Simulation summary

GaH2F in P4/mmm
functional: DFT-r2SCAN
volume: 11 A^3/atom

Ge-I, under 1.5 GPa pressure
functional: DFT-PBE
ν (Hill average): 0.214
polycrystalline longitudinal sound velocity: 4.946 km s⁻¹
transverse acoustic velocity vT in polycrystalline form: 2.985 km s⁻¹
Debye temperature ΘD from the average sound velocity: 342.6 K
experiment: Ge (3-layer polytype, Fd-3m) at ambient pressure: Debye temperature 360 K (calorimetric, fitted where Cm = half of 3R); Ge (Fd-3m) at ambient pressure: Poisson's ratio 0.28, longitudinal speed of sound 5400 m/s, transverse speed of sound 3.18 km/s (298 K, quasi-isotropic)

CoO2Zn in No. 115
functional: DFT-PBEsol
magnetization M: 0.0 μB/atom

SSe2Zn3 in No. 119, [001] axis strained by -3%, remaining dimensions unchanged
functional: MACE-MPA-0 (machine-learned potential)
strain energy: 5.288 meV per atom
tension-positive uniaxial stress: -2.537 GPa

Au2CuIn3 in No. 164
functional: SevenNet-l3i5 (machine-learned potential)
C44: 15.21 GPa
ν (Hill average): 0.419
polycrystalline longitudinal sound velocity: 2.865 km s⁻¹
transverse acoustic velocity vT in polycrystalline form: 1.068 km s⁻¹
Debye temperature ΘD from the average sound velocity: 128.8 K

S4Se2Sn3, 2D slab
functional: DFT-PBEsol
remark: doubtful
conduction band minimum below the vacuum level: 5.1 eV

Ba3In2O3S3 in Imm2
functional: MACE-MPA-0 (machine-learned potential)
remark: without LO-TO splitting
top zone-centre optical mode: 553 1/cm

ScTaO4 in I-4m2, +1.5% uniaxial strain along [100]
functional: AM05
electron effective mass: 0.46 m_e

ordered WSe1.75S0.25 in No. 8, applied [001]–[010] shear of +1.5%
functional: GFN1-xTB (tight binding)
mh* (harmonic average over directions): 1.162 m_e

Ga2Al2SnO8 in C2/m
functional: DFT-r2SCAN
formation energy: -2.5 eV per atom

NaFeF3 in Cmcm
functional: DFT-PBE
largest atomic spin magnetic moment: 3.659 μB
experiment: NaFeF3 (Pnma): ordered moment 4.242 μB (for Fe, powder neutron diffraction)

BiSbTe3, 2D slab
functional: revPBE
calculated energy band gap: 0.8 eV

AgAlCu2 in No. 10
functional: DFT-r2SCAN
remark: doubtful: it includes the strain energy of another functional's geometry
formation energy: 0.0 eV per atom

CaF4Mg in No. 36
functional: DFT-PBE
remark: doubtful
mh* (harmonic average over directions): 8.176 m_e

brownmillerite-type Fe2O5Sr2 in No. 46, FM state
functional: DFT-PBE
magnetization M: 1.0 μB/atom

ordered GeSe0.5S0.5 in No. 26
functional: DFT (LDA)
remark: doubtful: it includes the strain energy of another functional's geometry
formation energy: -0.3 eV per atom